Crystal & Space group & System & lab value & Theory & Volume per atom [Å³ per atom] \\
\hline
monoclinic Ag$_2$LiAsTe$_2$Se$_2$ & C2, no. 5 & - & - & r²SCAN & 28.0 \\
hexagonal NiCo$_2$SiGe & P$\bar{6}$m2, no. 187 & at a pressure of 6 GPa & - & revTPSS & 11.6 \\
tetragonal ScPtCu & I4mm, no. 107 & - & - & PET-OMat-S (machine-learned potential) & 16.2 \\
orthorhombic LaTaN$_2$O & Ima2, no. 46 & - & - & r²SCAN & 13.3 \\
tetragonal CdP$_2$ & I4$_1$22, no. 98 & - & CdP2 (Pna21): volume = 23.07 Å³/atom (diffraction) & PBEsol & 21.7 \\
rhombohedral HfNb$_3$S$_6$ & R$\bar{3}$, no. 148 & - & - & PBEsol & 20.3 \\
hexagonal LaCuP & P6$_3$/mmc, no. 194 & - & - & PBEsol & 19.3 \\
orthorhombic PdSb$_2$ & Pnnm, no. 58 & - & PdSb2 (Pa-3): volume = 22.45 Å³/atom (diffraction) & PET-OMAD-S (machine-learned potential) & 23.4 \\
orthorhombic W$_3$Ti & Pmm2, no. 25 & - & - & SevenNet-0 (machine-learned potential) & 16.3 \\
triclinic P$_2$Te$_2$SeS & P$\bar{1}$, no. 2 & - & - & rev-vdW-DF2 & 26.9 \\
tetragonal VRu$_2$Si & P4/mmm, no. 123 & - & - & BEEF-vdW & 13.1 \\
tetragonal B$_4$P$_2$AsSb & P$\bar{4}$m2, no. 115 & - & - & LDA & 13.2 \\
monoclinic Cu$_2$ZnIn$_2$S$_5$ & Cm, no. 8 & - & - & r²SCAN & 20.9 \\
orthorhombic K$_2$Li$_2$ZrTe$_4$ & C222, no. 21 & - & - & r²SCAN & 34.9 \\
In2Ga3P4Sb & Cm & - & - & HSE06 & 24.0 \\
trigonal MgHg$_2$ZnTe$_4$ & P3m1, no. 156 & - & - & r²SCAN & 33.3 \\
trigonal W$_2$Zr$_2$S$_7$Se & P3m1, no. 156 & - & - & HSE06+D3(BJ) & 19.1 \\
tetragonal Ti$_2$Pt$_2$Ag$_2$InAl & P$\bar{4}$m2, no. 115 & - & - & MACE-MPA-0 (machine-learned potential) & 16.7 \\
orthorhombic Cu$_3$TaSe$_2$Te$_2$ & Cmm2, no. 35 & - & - & LDA & 22.6 \\
orthorhombic ordered Sc$_{0.6}$Al$_{0.4}$N & Immm, no. 71 & - & - & r²SCAN & 10.2 \\
trigonal Ru$_2$NiAl$_3$ & P$\bar{3}$m1, no. 164 & (0001) in-plane biaxial strain of +4.5% & - & LDA & 13.3 \\
tetragonal Ti$_4$RhAg & P4/mmm, no. 123 & - & - & WC & 15.9 \\
Cu3Au-type Pt$_3$In & - & - & volume = 15.86 Å³/atom (diffraction) & PET-MAD-S 1.6 (machine-learned potential) & 16.2 \\
rhombohedral Ag$_2$RuBr$_6$ & R$\bar{3}$, no. 148 & - & - & r²SCAN+rVV10 & 26.0 \\
NaBaAgVSe4 & I-4 & - & - & HISS & 27.3 \\
tetragonal Mg$_2$AgGaTe$_4$ & I$\bar{4}$2m, no. 121 & [001] axis strained uniaxially by +1.5% & - & PBEsol & 31.7 \\
monoclinic ZrS$_2$ & C2/m, no. 12 & - & - & PET-OMAD-S (machine-learned potential) & 22.1 \\
monoclinic Rb$_2$AcYTe$_3$S & Pm, no. 6 & - & - & PBEsol & 36.8 \\
orthorhombic PdF$_4$ & Fdd2, no. 43 & (001) in-plane biaxial strain of +2.4% & unstrained PdF4 (Fdd2): volume = 12.57 Å³/atom (diffraction) & r²SCAN & 12.7 \\
tetragonal BaHfN$_2$ & P4/nmm, no. 129 & - & - & B3PW91 & 17.8 \\
hexagonal YGaCO & P6$_3$mc, no. 186 & - & - & MACE-MPA-0+D3(BJ) (machine-learned potential) & 13.4 \\
cubic Ti$_6$PdPt & Pm$\bar{3}$, no. 200 & (110) in-plane biaxial strain of +0.75% & - & r²SCAN & 16.0 \\